DFT results

Q: What does PET-OMat-S (machine-learned potential) give for AgZr₂ (No. 139) ((001) biaxial strain, ε = -0.75%) (remark: without LO-TO splitting)?
A: The highest optical phonon frequency at Γ is 187 1/cm.

Task: estimate the PET-MAD-S 1.6 (machine-learned potential) result for ordered Ta₀.₇₅Nb₀.₂₅C (No. 221) (remark: without LO-TO splitting).
Answer: highest optical phonon frequency at Γ 527 1/cm

Task: estimate the PBEsol result for RbN₃ (rubidium azide) (No. 123) (remark: without LO-TO splitting).
Answer: highest optical phonon frequency at Γ 2159 1/cm
Measurements on RbN3 (I4/mcm) find a highest zone-centre phonon of 2008 cm⁻¹ (infrared).

Q: What does PBEsol give for L21 InNi₂Sc (remark: without LO-TO splitting)?
A: The highest optical phonon frequency at Γ is 247 1/cm.